Computed values

AsBGaSb in R3m, #160 by MACE-MPA-0 (machine-learned potential) => mean atomic volume 21.0 Å^3/atom
rocksalt zirconium(III) nitride in Fm3̄m, #225, applied [110]–[001] shear of +0.75% by PBE => density of states N(E) averaged over approximately EF ± 0.2 eV 0.341 states/eV per atom, avg. Fermi velocity vF 9.962 10⁵ m/s, Drude plasma energy ħω_p averaged over directions 8.688 eV, mean ρ0 × λ over crystal directions 6.707 10⁻¹⁶ Ω m², E_strained − E_unstrained 0.250 meV/atom, shear stress τ 0.899 GPa [experimental value: ZrN (Fm-3m): plasma energy = 8.08 eV (film, Drude-Lorentz fit to a published dielectric function)]
As₂BGa in P4̄m2, #115 by LDA => mean atomic volume 17.5 Å^3/atom
NiAs-type PtSb by PET-MAD-S 1.6 (machine-learned potential) (remark: without LO-TO splitting) => highest-frequency Γ mode without LO–TO splitting 169 1/cm
rock-salt CaO in Fm-3m by r2SCAN => mean atomic volume 13.9 Å^3/atom [experimental value: volume = 13.92 Å³/atom (298 K, diffraction)]
S₂SeZn₃ in I4̄m2, #119 by PBEsol+D3 => mean atomic volume 19.6 Å^3/atom
Cu₃Ni in Pm3̄m, #221 by PBE (remark: doubtful) => avg. Fermi velocity vF 4.148 10⁵ m/s
AlBAs2 in P-4m2, +2% biaxial strain in the (001) plane, other dimensions held by PBE+D3(BJ) => mh* (harmonic average over directions) 0.211 mₑ, E_strained − E_unstrained 8.780 meV/atom, ⟨σ∥⟩ (tension positive) 3.719 GPa
rutile tin(IV) oxide in P4₂/mnm, #136, (001) in-plane biaxial strain of -3%, no out-of-plane cell relaxation by PBEsol => average nearest-neighbour interatomic distance 2.004 angstrom, minimum first-shell distance around O 2.004 angstrom, longest O–neighbour distance in the first coordination sphere 2.047 angstrom
MgAgAs-type GePtTi by PET-OMat-S (machine-learned potential) => E_form -0.87 eV/atom
gallium monophosphide (GaP), under 2 GPa by PET-OMAD-S (machine-learned potential) (remark: without LO-TO splitting) => highest-frequency Γ mode without LO–TO splitting 359 1/cm [experimental value: GaP (zinc blende, F-43m) at ambient pressure: highest zone-centre phonon = 367 cm⁻¹ (Raman spectroscopy)]
NaCl-type potassium hydride by PBE => mh* (harmonic average over directions) 1.240 mₑ, isotropic shear modulus μ (Hill approximation) 10.59 GPa, E_Hill 25.29 GPa, elastic stiffness coefficient c11 28.45 GPa, elastic stiffness coefficient c12 6.42 GPa